scheelite-type VScO4 (I41/a) / the study of doping limits (r2SCAN, against HSE06's band edges) / E_CBM − E_pin for n-type doping: 0.21 eV / p-type Fermi-level pinning energy above the valence-band maximum: 1.54 eV
In2BaO4 (P21/c) / HSE06 / calculated minimum direct energy gap: 2.71 eV / calculated band gap with SOC: 2.71 eV [experimental value: band gap = 2.8 eV (monoclinic, powder, diffuse reflectance)]
GaSnO2 (R-3m) / isotropic Eliashberg theory in r2SCAN / r2SCAN superconducting transition temperature from isotropic Eliashberg theory: 0.1 K
NiSeO4 (Cmcm) / r²SCAN / volume per atom: 11.6 Å³ per atom [experimental value: volume = 11.58 Å³/atom (diffraction)]
Ir2MgGd2 (Immm) / r²SCAN / ρ_calc: 11.33 g cm⁻³ / energy relative to the most stable decomposition products: -22 meV atom⁻¹ / cohesive energy: 5.54 eV per atom / Fermi-level density of states: 0.50 per eV per atom
(331)-oriented fcc In surface / r²SCAN / specific surface energy: 0.38 J/m2 [experimental value: In (I4/mmm): mean surface energy = 0.63 J/m² (generally measured just below melting point)]
TiFe6Ge6 (P6/mmm), (0001) surface / RPBE / RPBE ΔE_ads(*H): -0.37 eV / OH adsorption energy (RPBE): 0.33 eV / energy of adsorption of H minus that of OH using the Hammer–Hansen–Nørskov revised PBE (RPBE) functional: -0.69 eV
(010)-oriented AlInN2 surface (Pmc21) / r²SCAN / CBM depth below vacuum (semi-local functional): 3.65 eV / semi-local DFT ionization potential (IP): 5.48 eV
(101)-oriented Tc5Si3 surface (I4/mcm) / r²SCAN / specific surface energy: 2.15 J/m2
Sm2O2Te (I4/mmm), (001) surface / r2SCAN+rVV10 (remark: about 1.8 eV less on a face of like energy; 4f levels left out) / CBM depth below vacuum (semi-local functional): 4.46 eV / semi-local DFT ionization potential (IP): 6.31 eV
HfBa2O4 (Pbam) / HSE06 / calculated E_gap: 4.41 eV
Pd13Li3 (Amm2) / r²SCAN / total magnetic moment per atom: 0.00 μB/atom
Ba5In2Bi6 (Pbam), (120) surface / r²SCAN / adsorption energy of the undissociated H2O molecule with the r²SCAN meta-GGA: -0.88 eV
Sc4Te3 (Cmmm) / r²SCAN / volume per atom: 26.8 Å³ per atom
SnHo4Se3 (I4/mmm) / r2SCAN+rVV10 / ΔE_f: -1.78 eV per atom
Ca3AlSb3 (Pnma) / HSE06 / calculated minimum direct energy gap: 0.81 eV / calculated band gap with SOC: 0.60 eV / ρ_calc: 4.09 g cm⁻³ / energy relative to the most stable decomposition products: -16 meV atom⁻¹ [experimental value: band gap = 0.65 eV, density = 4.14 g/cm³ (orthorhombic, calculated from X-ray cell)]
Hf2ZrN4 (Cmcm) / HSE06 / p-type Fermi surface complexity factor calculated with the HSE06 hybrid functional: 1.8 / smallest principal hole effective mass (HSE06): 0.36 m_e / HSE06 hole effective mass along the heaviest direction: 3.87 m_e / minimum same-k energy spacing between the topmost valence band and the next near the valence band maximum in HSE06: 0.27 eV / assured N_v*K* for holes (HSE06): 1.8 / assured hole density-of-states effective mass (HSE06): 1.28 m_e
Ca3AsP (P21/c) / r2SCAN+rVV10 / modulus of rigidity: 27 GPa / modulus of elasticity: 67 GPa
Al27Cu9As17NSe18 (Pmm2) / HSEsol / calculated band gap with SOC: 1.58 eV / ρ_calc: 4.32 g cm⁻³ / energy relative to the most stable decomposition products: 35 meV atom⁻¹
Ca4N2HBr (R-3m) / the study of doping limits (r2SCAN, against HSE06's band edges) / E_CBM − E_pin for n-type doping: 0.44 eV / p-type Fermi-level pinning energy above the valence-band maximum: 1.39 eV
(010)-oriented Ca5Ge2As6 surface (Pbam) / r²SCAN / specific surface energy: 0.70 J/m2
(20-1)-oriented Ti6Sr2O13 surface (C2/m) / r2SCAN+U / cation-site NH3 adsorption energy: -1.34 eV
(0001)-oriented V2Ga4O9 surface (P-3c1) / r2SCAN+U (remark: with the H2O split) / cation-site H2O adsorption energy: -1.46 eV / ΔΔE_ads(H2O − NH3) at a metal/metalloid ion site: -0.01 eV
(120)-oriented In3Au3Sr surface (Pmmn) / r²SCAN / specific surface energy: 0.72 J/m2
Mg2SnO4 (P4122), element: O, face: (0 0 1) / r²SCAN / energy to create one oxygen vacancy on a crystal facet: 3.10 eV
Zn4AuRh3 (Pmmm) / r²SCAN / modulus of rigidity: 73 GPa / modulus of elasticity: 192 GPa
Zn3BeS4 (I-42m) / r2SCAN+rVV10 / Wulff-averaged surface energy: 0.722 J/m2 / dominant facet family's share of the equilibrium crystal shape (ECS) area: 68 % / degree of flatness of the equilibrium particle shape: 1.02 / elongation of the crystal's equilibrium form: 1 / Wadell sphericity of the Wulff polyhedron: 0.90 / formation energy of a 5 nm nanoparticle: -0.925 eV per atom
Al5Ni2Ce (Immm) / r²SCAN / modulus of rigidity: 68 GPa / modulus of elasticity: 165 GPa
InHf4N (P2/m) / r²SCAN / K_0: 137 GPa
L12 CoNi3 (Pm-3m) / r²SCAN / total magnetic moment per atom: 1.04 μB/atom [experimental value: CoNi3 (alloy, Fm-3m): saturation moment per atom = 0.9625 μB (magnetic induction)]
Sb2TeS2 (Pnma) / G0W0 from r2SCAN (with r2SCAN's spin-orbit coupling added) / calculated E_g^dir (G0W0+SOC): 1.19 eV / calculated ΔE_g (direct minus fundamental, SOC-corrected G0W0): 0.04 eV
Sc2SiTe (R-3m) / GGA-PBEsol / volume per atom: 22.1 Å³ per atom